We ran r2SCAN+rVV10 on Li₃RhSi (#166) and found that its volume is 14.1 Å³ per atom.
We ran DFT (PBE) on Sm3Ir2Pt2Al4 (Immm) and found that its volume is 19.5 Å³ per atom.
We ran DFT (PBE) on K₂MnCl₆ (#225) and found that its volume is 27.0 Å³ per atom. In the lab, K2MnCl6 (Fm-3m) shows a volume of 24.92 Å³/atom (diffraction).
When CuFeSeS (#33) is calculated with r2SCAN meta-GGA, the volume is 19.6 Å³ per atom.
We ran r2SCAN meta-GGA on Li2Cu2IrO6 (C2/m) and found that its volume is 10.3 Å³ per atom.
When K₆AsI₃ (#14) is calculated with DFT (PBE), the volume is 50.6 Å³ per atom.
We ran r2SCAN+rVV10 on Li₂SiTeO₆ (#20) and found that its volume is 9.9 Å³ per atom.
When K₂CuMoF₆ (#14) is calculated with r2SCAN+U, the volume is 15.3 Å³ per atom.